r²SCAN+rVV10 predicts that Cs2Si2Se5 (C2/c) has a formation energy per atom of -0.94 eV atom⁻¹. r²SCAN+rVV10 gives RbCaSb (No. 129) a calculated direct gap E_g^dir of 2.19 eV. GW (G0W0@r²SCAN) predicts that ottemannite (Sn2S3) (Pnma) (start: r²SCAN) has a calculated band gap of 1.74 eV. Measurements on Sn2S3 (Pnma) find a band gap of 1.1 eV (single crystal, 300 K, indirect, XPS and IPES). r2SCAN meta-GGA predicts that Zn₂PtTe₂I₄ (No. 164) has a conduction-band effective mass of 0.44 m_e. r2SCAN meta-GGA gives galena (PbS) (Fm-3m) a conduction-band effective mass of 0.20 m_e. Experiment gives PbS (Fm-3m) an electron mass of 0.16 m_e (halite). r2SCAN meta-GGA gives NaLiNb₂O₆ (No. 146) a mass per unit volume of 4.54 g/cc, an energy above the lowest-energy combination of other phases of 17 meV/atom and an atomisation energy per atom of 6.01 eV atom⁻¹. r2SCAN meta-GGA predicts that Li₃ReO₅ (No. 4) has a calculated band gap of 3.01 eV. r2SCAN meta-GGA gives BaLaIn2 (I4/mmm) a formation energy per atom of -0.55 eV atom⁻¹. r²SCAN+rVV10 predicts that CsSnSb (No. 186) has a formation energy per atom of -0.45 eV atom⁻¹. r2SCAN meta-GGA predicts that M′-NdTaO₄ has a mass per unit volume of 8.13 g/cc and an energy above the lowest-energy combination of other phases of -67 meV/atom. r²SCAN+rVV10 gives Be₂AlF₇ (No. 176) a net magnetic moment μ of 0.00 μ_B/atom. r2SCAN meta-GGA gives CuSi₂BAs₄ (No. 82) a net magnetic moment μ of 0.00 μ_B/atom. r2SCAN meta-GGA predicts that ZnGa₂O₄ (No. 122) has a DOS effective mass of electrons m_de of 0.27 m_e, a smallest principal value of the conduction-band effective mass tensor of 0.27 m_e, an electron effective mass in the heaviest direction of 0.27 m_e, an energy separation to the next conduction band at the CBM of 3.72 eV, a m*_DOS,h of 9.69 m_e and an effective hole mass m_h* along the direction of smallest mass of 4.39 m_e. r2SCAN meta-GGA predicts that Yb₂Ag₇ (No. 63) has a mass per unit volume of 10.10 g/cc, an energy above the lowest-energy combination of other phases of -29 meV/atom, an atomisation energy per atom of 2.91 eV atom⁻¹ and a DOS(E_F) of 0.57 per eV per atom. r2SCAN meta-GGA predicts that SiO2 (I-42d) has a V/N of 14.9 Å3/atom. Experiment gives SiO2 (P3121) a volume of 12.58 Å³/atom (diffraction). r2SCAN meta-GGA predicts that Mg₂AgIn (No. 225) has a mass per unit volume of 5.58 g/cc, an energy above the lowest-energy combination of other phases of 38 meV/atom, an atomisation energy per atom of 2.31 eV atom⁻¹ and a DOS(E_F) of 0.30 per eV per atom.